| Crystal | Space group | Case | expt. | Theory | Remark | Result |
|---|---|---|---|---|---|---|
| ordered AlP0.5Sb0.5 | #115 | Al-site Si (SiAl), 1 in 16 | - | LDA | doubtful | total spin moment per cell 0.071 μB; largest single-site spin moment (m_max) 0.010 μB |
| KI | - | thin film exposing the (001) face, about 10 Å thick, with Rb for the outermost K | - | PBE+D3 | - | VBM depth below vacuum 5.47 eV |
| beta-GaSe | P63/mmc | - | volume = 24.24 Å³/atom (diffraction) | PET-OMAD-S+D3(BJ) (machine-learned potential) | - | V/N 22.9 A^3/atom |
| GeBiInTe4 | - | sheet, under +1% of biaxial strain in its plane | - | PBE0 | doubtful | electron affinity χ 4.21 eV |
| SrTaNb2O6 | #38 | - | - | LDA | doubtful: the average over energy may be far from the value at the Fermi level itself, and can even change the other way | density of electronic states g(E) within roughly 0.4 eV on either side of the Fermi level 0.333 states/eV per atom |
| AuPdSn2 | #164 | (11-20) surface plane, 6.3 Å film | - | LDA | - | density of electronic states g(E) within roughly 0.2 eV on either side of the Fermi level 0.454 states/eV per atom |
| ScIn3Al2N6 | Cm | - | - | PET-OMat-S (machine-learned potential) | - | Voigt–Reuss–Hill shear modulus 63.86 GPa; VRH-averaged elastic modulus E 166.4 GPa; maximum phonon frequency at Γ (simulation cell) 693.5 cm⁻¹; VRH Poisson's ratio 0.303; longitudinal wave velocity of the polycrystalline aggregate 6.549 km/s; polycrystalline transverse sound velocity 3.483 km/s |
| tetragonal LaVO4 | - | (100) surface plane, 7.5 Å film | - | PBE | - | mean NN distance 1.836 Å; extent of the slab's atomic coordinates along the surface normal 6.271 Å; shortest interatomic distance 1.671 Å |
| CdZn3S4 | P3m1 | neutral Zn vacancy (site 1 of 3), 32-atom cell, from the pure elements | - | PBE | doubtful | energy of formation 3.94 eV |
| NbReSi | #189 | - | - | r2SCAN | - | density of electronic states g(E) within roughly 0.2 eV on either side of the Fermi level 0.647 states/eV per atom |
| SrCu2N2 | #10 | - | - | PBE+D4 | doubtful: it includes the strain energy of another functional's geometry | heat of formation 0.21 eV per atom |
| ordered In0.5Ga0.5Se | #186 | two-dimensional (2D) nanosheet, 1 layer | - | LDA | doubtful | electron affinity χ 4.55 eV |